Simulation summary

formula & symmetry & system & method & remark & result & experiment \\
\hline
ordered ScTe0.5S0.5 & P63/mmc & - & DFT (r2SCAN) & doubtful & bulk resistivity at room temperature 37.9 μΩ·cm & - \\
LaSc2O4I & P4/mmm & - & MACE-MPA-0 (machine-learned potential) & - & formation energy -3.21 eV/atom & - \\
Au6Cu & P4/mmm & - & SOGGA & - & formation energy 0.09 eV/atom & - \\
Ga3AlN3As & P3m1 & +3.6% shear strain between [1-100] and [11-20] & DFT (r2SCAN) & - & mean nearest-neighbor separation 2.005 angstrom; shortest bond length from N to its first coordination sphere 1.946 angstrom; longest N bond length in the first coordination shell 2.025 angstrom & - \\
MgZn4S3Te2 & Imm2 & - & hybrid DFT (HSE06) & - & density ρ 4.410 g/cm^3; mean nearest-neighbor separation 2.449 angstrom; length of lattice vector a 4.070 angstrom; unit-cell parameter b 4.098 angstrom; c 28.77 angstrom; average Mg-site bond length (4 nearest neighbors) 2.599 angstrom & - \\
Zr4CN2 & I-4m2 & - & rev-vdW-DF2 & - & calculated Eg 0.00 eV & - \\
Ca2OPo & P4/nmm & - & DFT-PBEsol & - & wavenumber of the lowest-lying optical phonon at the Brillouin zone centre (negative if imaginary) 45.61 cm⁻¹; mean electronic dielectric constant ε∞ 6.629; polarization-averaged long-wavelength refractive index 2.575; optical anisotropy Δn (ne − no) -0.194 & - \\
Zr2AuCu & Cmmm & - & DFT-PBEsol & - & wavenumber of the lowest-lying optical phonon at the Brillouin zone centre (negative if imaginary) 61.87 cm⁻¹ & - \\
NbVRh4Sn2 & Cmmm & - & PET-OMat-S (machine-learned potential) & not the ground state & G_VRH 71.88 GPa; Hill Young's modulus EH 191.0 GPa; highest zone-center phonon frequency of the computed cell 247.6 cm⁻¹; VRh2Sn–NbRh2Sn mixing energy (I4/mmm endmembers as reference) 1.119 meV/atom; Poisson's ratio νH in the Hill approximation 0.328; aggregate compressional wave velocity VP 5.230 km s⁻¹ & - \\
TaPt & P4/mmm & - & AM05 & - & D(E) averaged from about 0.4 eV below to about 0.4 eV above EF 0.589 states/eV per atom & - \\
TiSnS2Se2 & Pm & at 6 GPa & HSE06+D3(BJ) & - & D(E) averaged from about 0.2 eV below to about 0.2 eV above EF 0.093 states/eV per atom & - \\
La2Pd2SnAs & P-6m2 & at 2 GPa & hybrid DFT (HSE06) & - & cell volume per atom 23.7 Å³/atom & - \\
Ni7Cu & Fm-3m & in the Ni7Ag lattice & hybrid DFT (HSE06) & - & D(E) averaged from about 0.2 eV below to about 0.2 eV above EF 0.342 states/eV per atom; spin polarization around the Fermi energy -22.06 %; maximum site-projected spin moment 1.076 μB & - \\
ZrSiNbN3 & P3m1 & - & revTPSS & doubtful: it includes the strain energy of another functional's geometry & formation energy -0.94 eV/atom & - \\
Sn2In2Te5 & Cm & - & DFT-PBEsol & - & D(E) averaged from about 0.2 eV below to about 0.2 eV above EF 0.349 states/eV per atom & - \\
P3O4Br & P4/mmm & - & PBEsol+D3 & - & wavenumber of the lowest-lying optical phonon at the Brillouin zone centre (negative if imaginary) -367.5 cm⁻¹ & - \\
CsRbLi2I4 & Imm2 & - & vdW-DF & - & cell volume per atom 42.4 Å³/atom & - \\
HfZn3Ga3 & R-3m & in the VZn3Ga3 lattice & DFT-PBEsol & - & phonon resistivity ρph perpendicular to c at T = 300 K 13.48 μΩ·cm; phonon-limited electrical resistivity ρc at 300 K 19.43 μΩ·cm; electron-phonon mass enhancement parameter λ 0.326; conduction-electron mean free path at 300 K 12.42 nm & - \\
Ru2PtNi & Cmmm & - & HSE03 & - & wavenumber of the lowest-lying optical phonon at the Brillouin zone centre (negative if imaginary) 48.05 cm⁻¹ & - \\
half-Heusler titanium cobalt antimonide & - & ε_biax = +0.8% in the (001) plane & PET-OMAD-S (machine-learned potential) & - & strain energy 1.887 meV/atom; mean biaxial stress (tension positive) 2.295 GPa & - \\
scheelite scandium vanadate & - & ε_biax = -1% in the (110) plane & DFT (r2SCAN) & without LO-TO splitting & ω_max(Γ) 848 cm⁻¹ & unstrained ScVO4 (I41/a): highest zone-centre phonon = 826.1 cm⁻¹ (powder, Raman) \\
ordered Cs0.5Rb1.5Se & P-4m2 & - & SevenNet-0 (machine-learned potential) & - & highest zone-center phonon frequency of the computed cell 87.99 cm⁻¹ & - \\
NbTaW2Mo4 & P4/mmm & - & DFT-PBEsol & - & bulk modulus K 271 GPa & - \\
AuO2F6 & P-1 & under an applied pressure of 1 GPa & r2SCAN+D3(BJ) & - & maximum site-projected spin moment 0.339 μB & - \\
BeZn3Te4 & P-43m & - & r2SCAN+D3(BJ)-ATM & - & cell volume per atom 26.6 Å³/atom & - \\
WAlO4 & C2/m & ε_biax = -1% in the (010) plane & PET-OMat-S+D3(BJ) (machine-learned potential) & doubtful & cell volume per atom 10.3 Å³/atom & unstrained WAlO4 (C2/m): volume = 9.78 Å³/atom (diffraction) \\
CsH2P & Cm & - & PET-MAD-S 1.6+D3(BJ) (machine-learned potential) & without LO-TO splitting & ω_max(Γ) 2273 cm⁻¹ & - \\
Sc4C2SSe & P-6m2 & - & rVV10 & - & calculated Eg 0.00 eV & - \\
NbTi2SiC4 & P3m1 & - & DFT (r2SCAN) & without LO-TO splitting & ω_max(Γ) 762 cm⁻¹ & - \\
ordered Cs1.5K0.5Se & P-4m2 & - & PET-OMAD-S (machine-learned potential) & - & c44 4.40 GPa; Poisson's ratio νH in the Hill approximation 0.343; aggregate compressional wave velocity VP 2.451 km s⁻¹; vt (polycrystal) 1.198 km s⁻¹; elastic-constant Debye temperature TD 112.6 K & - \\
3R-molybdenum diselenide & - & -3% axial strain in the [11-20] direction & GFN1-xTB (tight binding) & doubtful: it relaxed to a cell whose proportions differ from the given one's by over 8% & cell volume per atom 19.8 Å³/atom & - \\
AlNbO4 & Cmmm & - & DFT-PBEsol & - & bulk modulus K 221 GPa & - \\